ScInO3 in P63/mmc, neutral indium vacancy, 30 atoms per supercell | hybrid DFT (HSE06) | computed largest gap near E_F 3.132 eV | computed HOMO-LUMO gap 0.000 eV | total magnetic moment per cell 3 μB | largest single-site spin moment (m_max) 0.303 μB
IrCo2Pt3 in P-3m1 | DFT (PBEsol) | ΔH_f 0.03 eV atom⁻¹
Ga3AlP4 in Pmm2, neutral P-on-Ga antisite (site 2 of 2), 32-atom cell | revPBE | computed largest gap near E_F 0.748 eV | computed HOMO-LUMO gap 0.339 eV
orthorhombic PdGe | DFT (PBE) | length of lattice vector a 5.849 Å | b-axis lattice constant 3.583 Å | c 6.339 Å | theoretical density 8.954 g/cm³ | average nearest-neighbor distance 2.523 Å | shortest nearest-neighbor distance 2.523 Å [experiment: a = 5.782, b = 3.481, c = 6.259 Å (on the paper's own axes)]
L10 PdPt, neutral palladium vacancy, 32 atoms per supercell | DFT (r2SCAN) | electronic DOS in a window of about ±0.4 eV centered on the Fermi energy 1.398 states/eV per atom
Si6C5Ge in R3, substitutional phosphorus on the germanium site, 1 out of 4 | DFT (PBEsol) | computed largest gap near E_F 1.399 eV | computed HOMO-LUMO gap 0.000 eV
SrCdF4 (11-20) in R-3m, t_film = 7.9 Å | DFT (LDA) (remark: doubtful: it includes the strain energy of another functional's geometry) | surface energy per unit area 0.63 J/m2
SnBi, (100)-oriented slab, approximately 9 Å thick, with Ge on the outermost Sn sites | DFT (PBE) | average nearest-neighbor distance 3.077 Å | z_max − z_min of the atomic positions 6.032 Å | distance from a substituent to the closest unsubstituted atom of the slab 3.031 Å
AuAlTe2 (11-20) in P3m1, t_film = 8.8 Å | BLYP | E_vac − E_CBM 3.83 eV
sulvanite Cu3NbS4 in P-43m, neutral Nb vacancy, 32-atom cell | DFT (PBEsol) | total magnetic moment per cell 0.998 μB | largest single-site spin moment (m_max) 0.104 μB
CoCu in P-6m2 | PW91 | total magnetic moment per atom 0.76 μB/atom
IrPt (1 0 0) in C2/m, t_film = 18.0 Å | DFT (PBE) | surface energy per unit area 1.81 J/m2
Cd2ZnSeTe2 (0 1 0) in Imm2, t_film = 8.7 Å | DFT (PBE) (remark: doubtful: it includes the strain energy of another functional's geometry) | surface energy per unit area 0.27 J/m2
ordered Cu2Sb0.5As0.5 in P4mm, neutral copper vacancy (next to 1 As, 4 Cu and 4 Sb), 24 atoms per supercell | DFT (PBEsol) | mean radial displacement of the defect's first coordination shell (positive outward) -0.019 Å | maximum change in position of a host atom 0.061 Å
Rb2Se3 (1 1 0) in Cmc21, t_film = 12.5 Å | DFT (PBEsol) | E_vac − E_CBM 3.03 eV
ZrNbN2 in P-6m2, neutral Nb vacancy, 36-atom cell, from the pure elements | DFT (PBE) | formation energy E_f 3.14 eV